In experiments on SnO2 (P42/mnm), the ionisation energy is 7.9 eV. With DFT (r2SCAN), we obtain for the (001) surface of rutile SnO2 (space group P42/mnm) (6.5 Å film) an ionization potential of 7.2 eV.

With PBE0@PBE, we obtain for a free-standing 2D crystal of ordered Sb₂S₁.₅Se₁.₅ (space group Pmn2₁, #31) (2-layer-thick film) an ionization potential of 5.9 eV.

With PBE+D3(BJ), we obtain for the (11-20) surface of CuPt-ordered Ga2AsSb (space group R3m) (8.3 Å film) an ionization potential of 4.7 eV.

Calculations on a (100)-oriented ordered Hf₀.₅Ti₀.₅O₂ surface (space group I-4m2, #119) (t_film = 7.8 Å) with hybrid DFT (HSE06) yield an ionization potential of 7.9 eV.

Calculations on a (001)-oriented orthorhombic SrZrO₃ surface (space group Pnma, #62) (t_film = 5.8 Å) with HSE06@PBE yield an ionization potential of 6.5 eV.

Measurements on GeSe (orthorhombic (GeS-type, Pnma)) find an ionisation energy of 5.47 eV (photoemission). With DFT (r2SCAN), we obtain for a free-standing 2D crystal of orthorhombic GeSe (2-layer-thick film) an ionization potential of 4.7 eV.

Calculations on the (11-20) surface of Li2TaSbO6 (space group R-3) (7.8 Å film) with DFT (PBE) yield an ionization potential of 7.2 eV.

With HSE06@PBE, we obtain for a (0001)-oriented α-Ga₂O₃ surface (t_film = 6.7 Å) an ionization potential of 8.5 eV.

Calculations on a free-standing 2D crystal of HfSn₂Se₆ (space group C2/m, #12) (2-layer-thick film) with DFT (LDA) yield an ionization potential of 6.0 eV.

Calculations on the (11-20) surface of Mg2Zn2S3Se (space group P3m1) (7.9 Å film) with WC yield an ionization potential of 6.1 eV.

Calculations on a free-standing 2D crystal of Bi₂Sb₂Se₃Te₃ (space group Pm, #6) (1L nanosheet) with HSEsol (remark: doubtful) yield an ionization potential of 6.1 eV.

Calculations on the (11-20) surface of wurtzite MgTe (space group P63mc) (13.7 Å film) with DFT (PBEsol) yield an ionization potential of 5.9 eV.